First-principles data

crystal, space group, case, theory, remark, result, observed
ordered In0.25Ga0.75Se, "Cm, no. 8", +2.25% uniaxial strain along [100], HSE06@PBE, -, theoretical energy gap 1.4 eV, -
tantalum tungsten carbide (Ta3WC4), "P-1, no. 2", C2/m order with 42% unlike pairs, LDA+SOC, -, DOS within ~0.4 eV of EF 0.334 states/eV per atom, -
AgCrSe2, R3m, spins alternating (10-11) planes, HSE03, -, theoretical energy gap 0.9 eV, "AgCrSe2 (ordered layered phase, R3m): band gap 0.5 eV (single crystal, optical conductivity from reflectivity)"
Cu2SeTe, -, sheet, DFT (PBEsol), doubtful, electron work function 5.6 eV, -
MgAl2S2Se2, "R-3m, no. 166", -, PBE+D3(BJ), -, lowest zone-center optical phonon frequency (negative if imaginary) 41.27 cm^-1; mean electronic dielectric constant ε∞ 5.431; orientationally averaged refractive index in the long-wavelength limit 2.330; Δn (ne − no) -0.080, -
WSO6, "P6/mmm, no. 191", -, DFT (PBEsol), doubtful: it includes the strain energy of another functional's geometry, formation enthalpy -1.1 eV per atom, -
potassium niobium sulfide (KNbS3), "R3m, no. 160", -, DFT (PBE), -, electron band mass 0.43 m_e, -
Ga3PAs2, "Imm2, no. 44", -, DFT (PBEsol), -, electron band mass 0.05 m_e, -
B2Te5, "I4/m, no. 87", -, hybrid DFT (HSE06), -, theoretical smallest direct gap 1.474 eV, -
KO3Cl, "R3m, no. 160", -, DFT (PBE), -, low-frequency dielectric constant 6, KO3Cl (P21/m): static permittivity 5.1 (293 K)
ordered W0.25Mo0.75S2, "Imm2, no. 44", -, vdW-DF-C09, -, harmonic mean of the directional hole effective masses 0.684 m_e, -
cubic zirconium(IV) carbide, -, -, DFT (PBEsol), -, volume per atom 13 Å³ per atom, "volume 12.98 Å³/atom (298 K, diffraction)"
cubic perovskite caesium cadmium fluoride, -, -1% uniaxial strain along [110], PET-MAD-S 1.6+D3(BJ) (machine-learned potential), -, lowest zone-center optical phonon frequency (negative if imaginary) 82.25 cm^-1, -
bismuth tellurium chloride, "P63mc, no. 186", +1.5% uniaxial strain along [0001], HSEsol, -, theoretical energy gap 1.8 eV, "BiTeCl (P63mc): band gap 0.77 eV (an absorption edge that doping may raise slightly, at 5 K, by infrared transmission, on thin flakes)"
titanium vanadium oxide (Ti3VO8), "P-4m2, no. 115", +3% uniaxial strain along [001], DFT (PBEsol), -, maximum atom-resolved spin moment 0.787 μB, -
ordered Sc0.75Al0.25N, "Pm-3m, no. 221", -, DFT (PBE), -, theoretical smallest direct gap 0.418 eV, -